Q: What does rigid-ion Morse (force field) give for NiAs-type BaO in P63/mmc (-1.6% uniaxial strain along [1-100])?
A: The volume is 20.8 Å3/atom.

Q: What does DFT-PBEsol give for MoPd2Co3Si3 in No. 38?
A: The volume is 12.3 Å3/atom.

Q: What does DFT-PBE give for Na3Co4Ge4 in I-43m?
A: The volume is 17.1 Å3/atom.

Q: What does DFT-PBEsol give for In2YAlN4 in C2 (remark: doubtful: it relaxed to a cell whose proportions differ from the given one's by over 8%)?
A: The volume is 14.6 Å3/atom.

Task: estimate the Stillinger-Weber (force field) result for ordered HgSe0.5Te0.5 in No. 115.
Answer: volume 30.8 Å3/atom

Task: estimate the GFN1-xTB (tight binding) result for NbW3Se8 in Imm2 (+1% biaxial strain in the (010) plane).
Answer: volume 18.8 Å3/atom

Q: What does DFT-PBE give for ilmenite-type ZnSiO3 in R-3?
A: The volume is 9.3 Å3/atom.
When ZnSiO3 (C2/c) is measured, the volume is 11.05 Å³/atom (diffraction).

Q: What does DFT-PBE give for Ta2NbMoC4 in Cm (+1.6% biaxial strain in the (001) plane)?
A: The volume is 11.3 Å3/atom.

Q: What does PET-MAD-S 1.6 (machine-learned potential) give for LaPbAlTiO6 in No. 131 (-1% biaxial strain in the (001) plane)?
A: The volume is 11.3 Å3/atom.

Q: What does PET-OMAD-S (machine-learned potential) give for 2H-elemental silver (started as hcp)?
A: The volume is 16.6 Å3/atom.
In the lab, it shows a volume of 17.81 Å³/atom (diffraction).

Task: estimate the DFT-PBE result for CdBiS2Cl in No. 62.
Answer: volume 24.8 Å3/atom
Experimentally, CdBiS2Cl (Pnma) has a volume of 23.76 Å³/atom (293 K, diffraction).

Task: estimate the PBE+D3(BJ) result for ordered W0.5Mo0.5Se2 in No. 164.
Answer: volume 19.8 Å3/atom

Q: What does RPBE give for InGa in R-3m?
A: The volume is 24.9 Å3/atom.

Q: What does DFT-PBEsol give for TiCrCSi in No. 160 (-4.5% uniaxial strain along [0001])?
A: The volume is 11.4 Å3/atom.

Q: What does GFN1-xTB (tight binding) give for CuPt-ordered Ga0.5Al0.5As?
A: The volume is 22.8 Å3/atom.

Q: What does DFT-PBE give for NbNBr in No. 65?
A: The volume is 17.5 Å3/atom.